Simulation summary

DFT-PBEsol gives Li2Ba2BiAs (P-6m2) a volume of 29.2 Å³/atom.
PET-MAD-S 1.6 (machine-learned potential) predicts that CsCaP (P4/nmm) (pressurized to 4 GPa) has a volume of 30.6 Å³/atom.
LDA+SOC predicts that TaPdS$_2$ (P$\bar{6}$m2) has a volume of 16.8 Å³/atom.
r2SCAN+D3(BJ) predicts that orthorhombic tridymite (silicon dioxide) (C222$_1$) has a volume of 14.4 Å³/atom. Experimentally, SiO2 (C2221) has a volume of 15.08 Å³/atom (diffraction).
DFT-PBEsol gives ZrRh$_2$Zn (Fm$\bar{3}$m) a volume of 15.1 Å³/atom.
MACE-MPA-0 (machine-learned potential) gives Zr$_4$Al (I4/m) a volume of 21.3 Å³/atom.
MACE-MPA-0 (machine-learned potential) predicts that K$_2$NiF$_2$Br$_2$ (C2/m) has a volume of 24.8 Å³/atom.
r2SCAN+D3(BJ)-ATM gives IGZO (InGaZnO$_4$) (R3m) (pressurized to 2.5 GPa) a volume of 11.4 Å³/atom.
DFT-HSE06 gives Li2CoSnO4 (P2/m) a volume of 9.9 Å³/atom.
DFT-HSE06 gives Ti$_2$Se$_3$ (R$\bar{3}$c) (biaxially strained by -0.5% in the (0001) plane) a volume of 20.7 Å³/atom.
revTPSS predicts that Cu$_2$Si (Fm$\bar{3}$m) has a volume of 13.5 Å³/atom.
DFT-PBEsol gives Mg$_2$CdN$_2$ (C2/m) a volume of 14.4 Å³/atom.
PET-MAD-S 1.6 (machine-learned potential) predicts that zirconium dialuminide (ZrAl$_2$) (P6/mmm) (-4.5% strain applied along the [1$\bar{1}$00] axis) has a volume of 17.6 Å³/atom.
DFT-PBEsol predicts that Rb$_2$Ag$_2$TiSe$_4$ (C222) has a volume of 27.8 Å³/atom.
WC gives chalcopyrite AgGaSe2 (I-42d) (at 6 GPa) a volume of 22.6 Å³/atom. Experimentally, AgGaSe2 (I-42d) at ambient pressure has a volume of 24.42 Å³/atom (diffraction).
DFT-r2SCAN predicts that Li$_2$In$_2$S$_3$Se (C2) has a volume of 23.7 Å³/atom.
MACE-MPA-0 (machine-learned potential) gives BaLaZn$_3$In (P3m1) a volume of 27.6 Å³/atom.
DFT-r2SCAN gives Cd$_2$Mg$_5$O$_7$ (R3m) a volume of 13.0 Å³/atom.
DFT-r2SCAN gives 2H-AuAlO2 (P63/mmc) a volume of 11.1 Å³/atom.
PBEsol+U predicts that Cu$_2$ZnHfS$_4$ (I$\bar{4}$2m) has a volume of 19.1 Å³/atom.
PET-OMAD-S (machine-learned potential) predicts that AlTaPt$_2$ (Pmm2) has a volume of 15.4 Å³/atom.
DFT-HSE06 predicts that MgCdZn$_2$S$_4$ (I$\bar{4}$2m) has a volume of 21.9 Å³/atom.
AM05 gives B2 iron monosilicide (pressurized to 9 GPa) a volume of 9.8 Å³/atom.
DFT-PBEsol gives magnesium telluride (MgTe) (F$\bar{4}$3m) a volume of 33.4 Å³/atom. Measurements on MgTe (P63mc) find a volume of 32.42 Å³/atom (diffraction).
MACE-MPA-0 (machine-learned potential) predicts that ZnY3C (Pm-3m) has a volume of 23.2 Å³/atom.
HISS predicts that CaMnF$_6$ (R$\bar{3}$) (-3% strain applied along the [0001] axis) has a volume of 15.8 Å³/atom.
MACE-MPA-0 (machine-learned potential) gives NbAg$_5$ (P4/mmm) a volume of 17.9 Å³/atom.
optB88-vdW gives Ta2WPtSe8 (P3m1) a volume of 22.5 Å³/atom.
DFT-r2SCAN predicts that ordered Sn$_{1.5}$Si$_{1.5}$Pb (P3m1) (biaxially strained by -0.5% in the (10$\bar{1}$0) plane) has a volume of 30.3 Å³/atom.
DFT-r2SCAN predicts that ordered Sr$_{0.5}$Ca$_{0.5}$S (R$\bar{3}$m) has a volume of 25.4 Å³/atom.
DFT-r2SCAN predicts that L21 Co$_2$MnGa (+1.5% strain applied along the [111] axis) has a volume of 11.5 Å³/atom.
DFT-PBEsol gives Zr3NiN (Cmcm) a volume of 15.7 Å³/atom.